{"compound": "LiAu", "space_group": "I41/amd", "method": "PET-MAD-S 1.6 (machine-learned potential)", "atomic volume [Å3/atom]": 15.5}
{"compound": "BiMoBaO6", "space_group": "P312", "method": "rMS-RPBEl", "DOS near E_F (about ±0.2 eV) [states/eV per atom]": 0.315}
{"compound": "AlFeBiLaO6", "space_group": "R3", "method": "r2SCAN", "remark": "not the ground state", "atomic volume [Å3/atom]": 11.6}
{"compound": "GaPt3", "space_group": "Fmmm", "lab value": "GaPt3 (P4/mbm): volume = 14.76 Å³/atom (diffraction)", "method": "HSE06", "atomic volume [Å3/atom]": 15.0}
{"compound": "AlInSc2N4", "space_group": "P3m1", "method": "PET-OMAD-S (machine-learned potential)", "atomic volume [Å3/atom]": 13.5}
{"compound": "Au2RbCsO4", "space_group": "Amm2", "method": "LDA", "average electronic part of the relative permittivity": 3.510, "static refractive index n(0) averaged over directions": 1.873}
{"compound": "Al4CuRu", "space_group": "P3m1", "method": "HSE06", "calculated E_g [eV]": 0.00}
{"compound": "Sn2Te2S", "space_group": "C2/m", "method": "r²SCAN+rVV10", "DOS near E_F (about ±0.4 eV) [states/eV per atom]": 0.406, "maximum zone-centre vibrational frequency of the computational cell [cm⁻¹]": 193.0}
{"compound": "Zn2NiRh", "space_group": "I4/mmm", "method": "r2SCAN", "calculated E_g [eV]": 0.00}
{"compound": "WTa5", "space_group": "C2/m", "method": "HSE12s", "atomic volume [Å3/atom]": 17.7}
{"compound": "MgSr5O6", "space_group": "C2/m", "method": "PBEsol", "formation energy per atom [eV atom⁻¹]": -2.70}
{"compound": "TiSrSi2O7", "space_group": "Cmcm", "system": "+0.75% uniaxial strain along [001]", "method": "HSE06", "calculated E_g^dir [eV]": 5.884, "strain energy [meV/atom]": 0.572, "uniaxial normal stress (compression negative) [GPa]": 1.949}
{"compound": "Rb", "space_group": "Fddd", "lab value": "Rb (phase not stated): band gap = 0 eV (a metal, no gap)", "method": "HSE06", "calculated E_g [eV]": 0.00}
{"compound": "Ag4PdCa", "space_group": "F-43m", "method": "PBEsol", "electrical resistivity at 300 K [μΩ cm]": 12.9}
{"compound": "Ga5P3As2", "space_group": "Imm2", "lab value": "GaAs0.4P0.6 (alloy, F-43m): band gap = 2.1 eV (300 K)", "method": "M06-HF", "calculated E_g [eV]": 5.84}
{"compound": "Mn2CaP2", "space_group": "P-3m1", "system": "-1.5% uniaxial strain along [0001]", "method": "SevenNet-l3i5 (machine-learned potential)", "atomic volume [Å3/atom]": 16.8}
{"compound": "Mo4HfSc", "space_group": "F-43m", "method": "optB88-vdW", "incompressibility [GPa]": 184}
{"compound": "Ta3C2", "space_group": "R-3m", "method": "HSE06", "DOS near E_F (about ±0.2 eV) [states/eV per atom]": 0.223}
{"compound": "PbSnGe4", "space_group": "Imm2", "system": "+6.75% shear strain between [010] and [100]", "method": "r2SCAN", "remark": "without LO-TO splitting", "highest-frequency Γ mode without LO–TO splitting [cm⁻¹]": 271}
{"compound": "orthorhombic OsB2", "space_group": "Pmmn", "system": "-2% biaxial strain in the (001) plane", "method": "r2SCAN", "DOS near E_F (about ±0.2 eV) [states/eV per atom]": 0.178, "unscreened plasma energy averaged over polarisation directions [eV]": 4.887, "directionally averaged resistivity–mean free path product [10⁻¹⁶ Ω m²]": 14.31, "strain energy [meV/atom]": 16.71, "average in-plane stress (σ_xx + σ_yy)/2 (tensile > 0) [GPa]": -15.33}
{"compound": "ZnCd2S2Se", "space_group": "Imm2", "method": "PBEsol+U", "atomic volume [Å3/atom]": 23.6}
{"compound": "Fe2SrS4", "space_group": "I4/m", "method": "HSE06", "remark": "without LO-TO splitting", "highest-frequency Γ mode without LO–TO splitting [cm⁻¹]": 395}
{"compound": "Na2FrAsSe4", "space_group": "I-42m", "method": "r²SCAN+D3(BJ)", "static ε_r": 7.1}
{"compound": "Y2Cs2S3Te", "space_group": "P3m1", "method": "MACE-MPA-0 (machine-learned potential)", "elastic stiffness c44 [GPa]": 21.14, "polycrystalline Poisson's ratio ν (Hill average)": 0.244, "polycrystalline P-wave velocity [km s⁻¹]": 3.861, "polycrystalline shear wave velocity [km s⁻¹]": 2.246, "elastic Debye temperature θ_D [K]": 234.2}